Compound; Space group; Case; Theory; Remark; Result; expt.
δ-TaN; -; -; r²SCAN; -; "N(E) within ~0.2 eV of EF 0.362 states/eV per atom; average band velocity magnitude at EF 10.53 10⁵ m/s"; -
WO₂; -; ultrathin sheet; GGA-PBE; -; electron affinity (EA) 4.97 eV; -
Pb₈CaBa₇O₂₄; Pm3̄m; -; LDA; doubtful: it includes the strain energy of another functional's geometry; ΔEf -2.06 eV/atom; -
Rb; Im3̄m; +3% axial strain in the [001] direction; r2SCAN+D3(BJ); -; "N(E) within ~0.2 eV of EF 0.821 states/eV per atom; average band velocity magnitude at EF 8.155 10⁵ m/s; strain energy per atom -0.395 meV/atom; uniaxial stress (tension positive) -0.021 GPa"; -
Pt3NiGeSi3; Pm; -; PET-OMat-S (machine-learned potential); -; volume per atom 14.9 Å³ per atom; -
TiNiSi4; R-3m; -1% uniaxial strain along [11-20]; r²SCAN; -; theoretical energy gap 0.00 eV; -
cuprite (Cu₂O); -; -; r²SCAN; without LO-TO splitting; highest-frequency Γ mode without LO–TO splitting 654 cm⁻¹; highest zone-centre phonon 605 cm⁻¹ (cuprite, single crystal, infrared reflectance with Kramers-Kronig transformation)
γ′-Fe₄N; -; -; BLYP; -; net magnetic moment μ 2.00 μ_B/atom; saturation moment per atom 1.78 μB (0 K, absolute saturation)
Ru₂NbTi; P4/mmm; -; GGA-PBEsol; -; volume per atom 14.7 Å³ per atom; -
MoReS3Te; P3m1; -; PBE+D3(BJ); -; ΔEf -0.55 eV/atom; -
Sn₃Pb₃STe₅; Pmmm; -; GGA-PBE; -; volume per atom 32.9 Å³ per atom; -
perovskite-type Mn₄C; Pm3̄m; biaxially strained by -1% in the (111) plane; TPSS; doubtful; net magnetic moment μ 0.03 μ_B/atom; -